With DFT-r2SCAN, we obtain for hexagonal Sm (samarium) (P63/mmc, No. 194) a lowest q = 0 optical phonon frequency ν_opt (minus sign if imaginary) of 56.23 cm⁻¹.
Calculations on triclinic Mn2FeVO6 (P-1, No. 2) with DFT-r2SCAN yield a net spin moment of 0.00 μB/atom.
With GFN1-xTB (tight binding), we obtain for Ti3VC2N2 (Cm) (-3.6% biaxial strain in the (001) plane, other dimensions held) a strain energy of 44.76 meV per atom and a mean in-plane stress σ∥ (positive = tensile) of -24.82 GPa.
Calculations on InN (F-43m) with rSCAN (remark: without LO-TO splitting) yield a top zone-centre optical mode of 457 cm⁻¹. Experimentally, InN (F-43m) has a highest zone-centre phonon of 457 cm⁻¹ (film, Raman scattering).